Formula  Space group  Case  Method  Remark  Average volume per atom [Å^3/atom]  measured
Sc2Al3  P4/m  -  PET-MAD-S 1.6 (machine-learned potential)  -  18.7  -
B2PAs  Pmc21  -1.2% biaxial strain in the (001) plane  GFN1-xTB (tight binding)  -  12.3  -
Sn2TiS2Se4  P-3m1  +1.5% (0001) biaxial strain  rVV10  -  25.1  -
ZrCu2Ni2Ga  Imm2  -  HSE06  -  13.4  -
Ti4Ru  I4/m  -  vdW-DF-cx  -  15.7  -
ordered Cd0.25Hg0.75Se0.75Te0.25  R3m  -  vdW-DF2  -  34.9  -
BeZnGe2As4  I-4  ε_[110] = -1%, uniaxial  WC  -  20.9  -
Y4Ge2N  I4/mmm  -  PBEsol  -  22.2  -
GaAlNAs  Pmn21  -  r2SCAN  -  15.6  -
Al2Se3 (dialuminum triselenide)  Cc  +2% (001) biaxial strain  HISS  -  25.9  unstrained Al2Se3 (Cc): volume 24.63 Å³/atom (diffraction)
Ba3Lu2O6  I4/mmm  -  r2SCAN  -  18.0  -
Al2Se5  C2/m  ε_[010] = -3%, uniaxial  LDA  -  23.3  -
ilmenite-type SnTiO3  -  -  HSE06  doubtful: it relaxed to a cell whose proportions differ from the given one's by over 8%  17.4  -
Ba2YZrO6  C2/m  -  HSE06  -  15.8  -
GeSnO  P3m1  -  r²SCAN+rVV10  -  17.7  -
TaRuNiCu  I-4m2  -  MACE-MPA-0 (machine-learned potential)  -  13.7  -
Si4C3Ge  Pmm2  +2% biaxial strain in the (001) plane  PBEsol  -  12.5  -
InSiCN  P3m1  -  HSE06  -  12.5  -
B3As2Sb  P3m1  -  PET-OMat-S (machine-learned potential)  -  15.5  -
Hf2TiSb  P4/mmm  -  PET-OMat-S (machine-learned potential)  -  20.7  -
2H-tantalum disulphide  -  -  rev-vdW-DF2  -  19.2  volume 19.18 Å³/atom (diffraction)
AuAs  Cmcm  -  PET-MAD-S 1.6 (machine-learned potential)  doubtful: it relaxed to a cell whose proportions differ from the given one's by over 8%  21.1  -
Ca3Cu2Zn2P4  P-3m1  -  PBEsol  -  18.1  volume 18.71 Å³/atom (diffraction)
CoPdGe4  R-3m  -2% biaxial strain in the (0001) plane  PBEsol  -  16.0  -
Ti6PdSn  Pm-3  -  SCAN+rVV10  -  16.6  -
Na2ThSnS4  P2/m  -  r2SCAN  -  24.6  -
CoPdNi4  P2/m  -  HSE06  doubtful: the cell isn't fully relaxed  12.4  -
Cu2GeSSe2  Cmc21  -  r2SCAN  -  20.4  -
IrPt  R-3m  -  vdW-DF3-opt1  -  14.7  -
MgLu3O  Pm-3m  -  LDA  -  19.3  -
VNbC2  P-6m2  -  r2SCAN  -  11.9  -
Ca6S5Se  C2/m  -  r²SCAN+D3(BJ)-ATM  -  23.2  -